Computed values

MoWPd2Pt2 (space group Pmm2, no. 25) by DFT-LDA (remark: doubtful: it includes the strain energy of another functional's geometry) => ΔEf -0.28 eV/atom
Sc2HfB6 (space group P6/mmm), neutral Sc vacancy, 27-atom cell, from the pure elements by AM05 (remark: doubtful: it includes the strain energy of another functional's geometry) => E_f 5.70 eV
Ni2CuAl5 (space group R3m), (11-20) surface, 5.6 Å film by EAM (force field) => surface formation energy 1.27 J/m²
Ca2Mg4Zn, (0001) film, about 15 Å thick (on the ordered crystal's own axes), with Li for the outermost Mg by HSE06 hybrid DFT => near-Fermi-level density of states (DOS, window half-width ≈ 0.2 eV) 0.473 states/eV per atom
TaNbVW (space group F-43m), (110) surface, 4.5 Å film by DFT (PBEsol) => vacuum work function 4.59 eV
calcium iodide (space group R-3m, no. 166), neutral V_{I}, 36-atom host supercell by r2SCAN+D3(BJ) => computed widest band gap in the vicinity of the Fermi level 2.567 eV, computed energy of the lowest unoccupied state relative to the highest occupied state 1.262 eV [experiment: undoped CaI2 (P-3m1): band gap = 6.0 eV]
Ba2HgS3 (space group Pnma, no. 62) by HSE06 hybrid DFT => computed widest band gap in the vicinity of the Fermi level 2.357 eV, computed energy of the lowest unoccupied state relative to the highest occupied state 2.357 eV
Y3RhZn2 (space group P4/mmm), neutral Zn-on-Y antisite (14-fold site), 24-atom cell, from the pure elements by SCAN (remark: doubtful: it includes the strain energy of another functional's geometry) => E_f 1.54 eV
Ca5Ag4Zn (space group P4/mmm, no. 123), (101) facet, 14.3 Å slab by r2SCAN+rVV10 => computed bandgap 0.00 eV
LiMgN (space group F-43m) by sX-LDA => computed bandgap 3.16 eV [experiment: LiMgN (alloy, Fm-3m): band gap = 3.2 eV (photoacoustic spectroscopy)]
CaCu4P2 (space group P42/mnm, no. 136) by SOGGA => near-Fermi-level density of states (DOS, window half-width ≈ 0.4 eV) 0.214 states/eV per atom
C-type yttrium oxide, Pb_{Y} (site 1 of 2), sublattice concentration 1/16 by DFT (PBEsol) => total spin moment per cell 1 Bohr magnetons, maximum site-projected spin moment 0.189 Bohr magnetons
wolframite-type scandium tantalate, Pt_{Sc}, with 12.5% platinum by DFT (PBEsol) => total spin moment per cell 1 Bohr magnetons, maximum site-projected spin moment 0.493 Bohr magnetons
chalcopyrite CuAlSe2 (space group I-42d), In substituting for Cu, 1 in 10 by r2SCAN+D3(BJ)-ATM+SOC (remark: doubtful: it includes the strain energy of another functional's geometry) => substitutional energy 1.76 eV
LiAgMoO4 (space group I-4, no. 82), (100) facet, 12.6 Å slab by TM => IP 6.94 eV
Ba2Ag3Al4Sn (space group C222, no. 21), In_{Al} (site 3 of 3), sublattice concentration 1/12 by r2SCAN meta-GGA => substitutional energy -0.36 eV